Computed values

With r2SCAN+D4, we obtain for As1 Na1 O4 Zn1 (space group I-4) a ΔE_f of -1.70 eV/atom. Calculations on ordered In2CS0.5Se0.5 (space group I-4) with PET-OMAD-S (machine-learned potential) yield a ΔE_f of 0.19 eV/atom. Calculations on As1 B1 K3 P1 (space group Cc) with DFT (PBEsol) yield a ΔE_f of -0.34 eV/atom. Calculations on ordered Al0.5In0.5Sc (space group Cmcm) with WC yield a density of states N(E) averaged over approximately E_F ± 0.2 eV of 0.583 states/eV per atom. Calculations on S5 Sn4 (space group I4/m) (-1.2% isotropic strain within the (110) plane) with DFT-LDA yield a density of states N(E) averaged over approximately E_F ± 0.2 eV of 0.412 states/eV per atom, a strain energy per atom of 2.203 meV/atom and an average in-plane stress (tensile positive) of -1.286 GPa. When unstrained Al4C3 (R-3m) is measured, the volume is 11.42 Å³/atom (diffraction). Calculations on rhombohedral Al4C3 (uniaxial strain ε = +2% along [11-20]) with DFT (r2SCAN) yield a volume per atom of 11.6 A^3/atom. With B1WC, we obtain for ordered Mg0.5Cd0.5GeAs2 (space group I-4) a calculated energy band gap of 1.00 eV. Calculations on Lu5 O9 Y1 (space group P3m1) with DFT (r2SCAN) yield a ρ_calc of 9.567 g cm⁻³, a mean nearest-neighbour distance of 2.225 Å, an a-axis length of 3.581 Å, a c of 17.31 Å and an avg. 1NN shell distance (Lu site) of 2.289 Å. In the lab, Ag1 Te1 Tl1 (Pnma) shows a volume of 27.63 Å³/atom (diffraction). With hybrid DFT (HSE06), we obtain for Ag1 Te1 Tl1 (space group Pnma) a volume per atom of 28.7 A^3/atom. With MVS, we obtain for PbCdSnSe3 (space group P3m1) a calculated energy band gap of 0.54 eV. As measured, unstrained AgAlS2 (I-42d) has a band gap of 3.13 eV (single crystal, room-temperature gap). With DD-PBE0, we obtain for chalcopyrite AgAlS2 (uniaxial strain ε = -2% along [001]) a calculated energy band gap of 3.40 eV. Calculations on C3 Si2 Ti1 (space group Imm2) with PBE0-1/3 yield a calculated direct band gap of 3.114 eV. As measured, unstrained CrS (C2/c) has an ordered moment of 3.4 μB (for Cr, 77 K). With DFT-LDA, we obtain for NiAs-type CrS (same cell size and shape as NbS) a density of states N(E) averaged over approximately E_F ± 0.2 eV of 1.287 states/eV per atom, an average Fermi velocity of 2.050 10⁵ m/s, a spin polarization around the Fermi energy of 33.89 % and a highest spin moment of any atom of 2.418 μ_B. With vdW-DF-cx, we obtain for Fe2 La1 P1 Si1 (space group I4mm) (remark: doubtful: it includes the strain energy of another functional's geometry) a ΔE_f of -0.88 eV/atom. With BEEF-vdW, we obtain for As1 Cs1 Sr1 (space group P4/nmm) an effective mass of electrons of 0.22 m_e. With r2SCAN+SOC, we obtain for CaPtAs2O8 (space group C2/m) (-1% biaxial strain in the (001) plane) a strain energy per atom of 1.032 meV/atom and an average in-plane stress (tensile positive) of -1.284 GPa. With DFT (PBEsol), we obtain for C3 Mo2 Nb1 W3 (space group P3m1) a C33 of 529.4 GPa, a C44 of 156.8 GPa, a Hill-averaged Poisson ratio of 0.269, a polycrystalline longitudinal sound velocity of 6.383 km/s, a speed of sound (shear waves, polycrystal) of 3.588 km/s and a θ_D^el of 511.7 K. With DFT (r2SCAN), we obtain for H6 Li1 Na2 Rh1 (space group P-3m1) (+0.8% isotropic strain within the (0001) plane) a volume per atom of 11.7 A^3/atom. With SOGGA, we obtain for D03 Ta3W (space group Fm-3m) a calculated energy band gap of 0.00 eV. With SevenNet-l3i5 (machine-learned potential), we obtain for Cd3 In2 O6 (space group R3m) a Voigt–Reuss–Hill shear modulus of 25.31 GPa, an E_Hill of 70.79 GPa, a C11 of 155.6 GPa, a C12 of 112.2 GPa, a C13 of 84.12 GPa and a C33 of 176.2 GPa. Calculations on In1 Nb6 V1 (space group Pm-3) with hybrid DFT (HSE06) yield a density of states N(E) averaged over approximately E_F ± 0.2 eV of 0.700 states/eV per atom. Calculations on Pt1 Ta5 (space group C2/m) with DFT (PBEsol) yield a volume per atom of 17.1 A^3/atom. With r2SCAN+rVV10, we obtain for ordered AlZr0.5Ti0.5 (space group P4mm) a density of states N(E) averaged over approximately E_F ± 0.2 eV of 0.806 states/eV per atom and an average Fermi velocity of 3.340 10⁵ m/s. With DFT-LDA, we obtain for Be1 Se1 Te3 Zn3 (space group Cm) an effective mass of electrons of 0.12 m_e.